L10 FeNi in P4/mmm, +1.2% uniaxial strain along [001] / PET-OMat-S (machine-learned potential) / average volume per atom 11.2 Å³ per atom; vs measured: unstrained FeNi (P4/mmm): volume 11.49 Å³/atom (diffraction)
Au5Cu3 in P4/mmm / HSE06 hybrid DFT / average volume per atom 15.5 Å³ per atom
Te₂SeSO₈ in Cm, #8, under uniaxial strain of -1.6% in the [100] direction / GGA-PBEsol / strain energy E_s 1.249 meV/atom / axial stress under uniaxial loading (tensile positive) -1.316 GPa
YTaGa in P4/nmm, #129 / HSE06 hybrid DFT / average volume per atom 21.9 Å³ per atom
BN in Fmm2, #42, [100], [010] shear strain component = +3% / DFT-LDA / electron effective mass m* 0.45 m₀
Cs2MoF6 in P-3m1 / GGA-PBEsol / near-Fermi-level density of states (DOS, window half-width ≈ 0.2 eV) 0.894 states/eV per atom / spin polarisation near the Fermi level 100 % / maximum site-projected spin moment 1.666 Bohr magnetons
Y3ScO6 in R3 / r²SCAN+D3(BJ)-ATM / average volume per atom 13.7 Å³ per atom
SbSeBr in P3m1 / r²SCAN+D3(BJ) / median optical transition energy 3.807 eV
TaWS₅ in C2/c, #15, under 3 GPa / r2SCAN meta-GGA / average volume per atom 20.8 Å³ per atom
YScO₄ in Cm, #8, +1% biaxial strain parallel to (001), zero out-of-plane strain / GGA-PBEsol (remark: doubtful) / electron effective mass m* 4.46 m₀
YAlTa₂O₈ in P2, #3 / HSE06 hybrid DFT / computed energy gap 5.27 eV
LiIn5S4Se4 in P-42m, +2% uniaxial strain along [110] / r2SCAN meta-GGA (remark: doubtful) / reciprocal of the direction-averaged inverse hole effective mass 0.547 m₀
C10H8N2 in P21/c, at 3 GPa / r²SCANh / computed E_g (direct) 3.816 eV
CrFe₂Ni₅ in I4/mmm, #139, (001) biaxial strain, ε = -3% / GGA-PBEsol (remark: doubtful) / average volume per atom 10.4 Å³ per atom
InGa2Al3As6 in P3m1, -1.6% uniaxial strain along [11-20] / r2SCAN meta-GGA / average volume per atom 23.5 Å³ per atom
Fe₃Pt₂Ni in C2/m, #12 / r2SCAN meta-GGA / near-Fermi-level density of states (DOS, window half-width ≈ 0.2 eV) 0.571 states/eV per atom / spin polarisation near the Fermi level -49.08 % / maximum site-projected spin moment 3.183 Bohr magnetons
BaAl₂Fe₂O₇ in P6₃/m, #176, under 4.5 GPa / r2SCAN meta-GGA (remark: doubtful) / reciprocal of the direction-averaged inverse hole effective mass 1.856 m₀
CrV3P4 in Pm, -1% biaxial strain in the (001) plane / r2SCAN meta-GGA / average volume per atom 12.8 Å³ per atom
Mo₂Ni₃Au₃ in Pmmn, #59 / MACE-MPA-0 (machine-learned potential) (remark: without LO-TO splitting) / highest phonon wavenumber at q = 0 (without LO–TO splitting) 226 cm-1
TaRu₃O₈ in R3̄, #148 / r2SCAN meta-GGA / computed energy gap 0.00 eV
spinel CoFe2O4 in Fd-3m / GGA-PBEsol / maximum site-projected spin moment 2.193 Bohr magnetons
Ag₂CdSTe in P3m1, #156 / GGA-PBEsol / lowest q = 0 optical phonon frequency ν_opt (minus sign if imaginary) 35.49 cm-1
MnFe₃Ni₈ in Fmmm, #69 / GGA-PBEsol / compression modulus 203 GPa
GdPd2Si2 in I4/mmm, -3% uniaxial strain along [001] / GGA-PBEsol / cell length a 4.167 Å / lattice parameter c 9.638 Å / density 8.458 g/cm^3 / ⟨d_NN⟩ 2.529 Å / shortest Pd nearest-neighbour distance 2.433 Å / maximum first-shell Pd–neighbour separation r_max 2.433 Å